Formula, Space group, Method, Volume [Å³ per atom], experiment
LaNiBi2, P4/nmm, r²SCAN, 26.3, -
TiSiSe, P4/nmm, r2SCAN+rVV10, 16.4, -
CdBrCl, Pna21, r2SCAN+rVV10, 26.2, -
C15 YIr2, Fd-3m, PBE, 18.1, volume = 17.75 Å³/atom (diffraction)
CsPd3Bi2, P6/mmm, r2SCAN+rVV10, 26.0, -
Ca3AsO, Pm-3m, r²SCAN, 20.4, -
Ca2MgH6, I4/mmm, PBEsol, 10.6, -
YAgSi, Pnma, PBEsol, 19.4, -
Cu2MgO4, P-1, r2SCAN+rVV10, 10.8, -
ZnAl, P4/nmm, r²SCAN, 15.2, -
Ba4AuGaSn2, Amm2, r2SCAN+rVV10, 36.7, -
As2TeSe2, P21/c, r2SCAN+rVV10, 27.6, -
LaPtAl2, Cmcm, r²SCAN, 21.4, -
CaMg2Al20, P3m1, r²SCAN, 17.4, -
NaMgAlH6, R3, r²SCAN, 10.5, -
hexagonal V2N, -, r²SCAN, 10.3, -
Y3PbC, Pm-3m, r2SCAN+rVV10, 23.4, -
RbZr4N5, P63mc, r2SCAN+rVV10, 13.6, -
PbHgF6, R-3, r2SCAN+rVV10, 15.3, -
ThNi, I41/amd, PBE, 21.6, ThNi (Pnma): volume = 21.84 Å³/atom (diffraction)
PbGe(BO3)2, R-3, PBEsol, 11.0, -
Ni3BiSb2Te, P3m1, r²SCAN, 20.4, -
GdBrCl2, P21/m, r2SCAN+rVV10, 25.3, -
Hf6CBr12, R-3, r2SCAN+rVV10, 25.5, -
Ba2CuAs, R-3m, r²SCAN, 38.2, -
3R-LaCuO2, -, PBEsol, 17.7, volume = 18.10 Å³/atom (diffraction)
CsAlTiO4, F-43m, r²SCAN, 19.7, -
CoSn, P6/mmm, r²SCAN, 16.7, -
Cs4Bi5Te10, R-3m, r²SCAN, 40.4, -
defect chalcopyrite HgAl2Se4, I-4, HSE06+D3, 24.6, volume = 24.99 Å³/atom (diffraction)
B1 RbI, -, r2SCAN+rVV10, 48.7, volume = 49.21 Å³/atom (diffraction)
KLa2Th2Ni4, Immm, r2SCAN+rVV10, 26.3, -